DFT results

r²SCAN+rVV10 gives LiBiTeO<sub>6</sub> (P4<sub>2</sub>nm, no. 102) a volume of 11.6 Å³ per atom. r²SCAN+rVV10 gives Li<sub>2</sub>SrCdAs<sub>2</sub> (P-3m1, no. 164) a volume of 20.3 Å³ per atom. r2SCAN predicts that W<sub>8</sub>CdZn (C2/m, no. 12) has a volume of 16.2 Å³ per atom. r2SCAN predicts that FeB-type titanium monosilicide has a volume of 14.7 Å³ per atom. r2SCAN gives Sc2Ga5IrO12 (P-1) a volume of 11.3 Å³ per atom. r2SCAN gives Ta<sub>3</sub>Nb<sub>2</sub>Te (P2<sub>1</sub>/c, no. 14) a volume of 21.8 Å³ per atom. r2SCAN predicts that Li<sub>23</sub>Zr<sub>12</sub>N<sub>23</sub> (P31m, no. 157) has a volume of 10.4 Å³ per atom. r²SCAN+rVV10 predicts that In3AlP4 (P-43m) has a volume of 24.1 Å³ per atom. r2SCAN gives ZrCoSn (P-62m, no. 189) a volume of 17.6 Å³ per atom. In the lab, it shows a volume of 17.48 Å³/atom (diffraction). r2SCAN gives Ga<sub>2</sub>Ge<sub>2</sub>O<sub>7</sub> (P2<sub>1</sub>/c, no. 14) a volume of 10.8 Å³ per atom. r2SCAN predicts that LiScTe<sub>2</sub> (Fd-3m, no. 227) has a volume of 26.1 Å³ per atom. r2SCAN predicts that NiPtPb<sub>3</sub> (Pmma, no. 51) (ISPIN = 1) has a volume of 22.9 Å³ per atom. r²SCANh predicts that NiGe(OH)<sub>6</sub> (P2<sub>1</sub>, no. 4) has a volume of 7.1 Å³ per atom. HSE06 gives magnesium chromate(VI) (Cmcm, no. 63) a volume of 12.2 Å³ per atom. Experimentally, MgCrO4 (Cmcm) has a volume of 11.78 Å³/atom (diffraction). r2SCAN gives Lu<sub>3</sub>Sb<sub>5</sub>O<sub>12</sub> (I-43m, no. 217) a volume of 15.2 Å³ per atom. r2SCAN predicts that TlLu<sub>3</sub>V<sub>4</sub>O<sub>16</sub> (P-4m2, no. 115) has a volume of 12.9 Å³ per atom. PBEsol predicts that BaB<sub>2</sub>C<sub>2</sub> (P4/mbm, no. 127) has a volume of 13.0 Å³ per atom. r2SCAN gives Zr<sub>9</sub>Be<sub>8</sub>PbSi<sub>8</sub>Bi (P2/m, no. 10) a volume of 16.1 Å³ per atom. r2SCAN gives Co<sub>2</sub>HfGe (Fm-3m, no. 225) a volume of 13.4 Å³ per atom. r2SCAN gives Pt<sub>5</sub>Si<sub>4</sub> (I4/m, no. 87) a volume of 16.7 Å³ per atom. r2SCAN predicts that Ca<sub>4</sub>V<sub>2</sub>O<sub>9</sub> (P2<sub>1</sub>/c, no. 14) has a volume of 13.7 Å³ per atom. PBEsol gives ThSiS<sub>4</sub> (I4<sub>1</sub>/a, no. 88) a volume of 21.2 Å³ per atom. PBEsol predicts that ThMo2 (Fd-3m) has a volume of 20.0 Å³ per atom. r2SCAN gives Mn<sub>4</sub>NiSb<sub>4</sub> (P6<sub>3</sub>/mmc, no. 194) a volume of 19.7 Å³ per atom.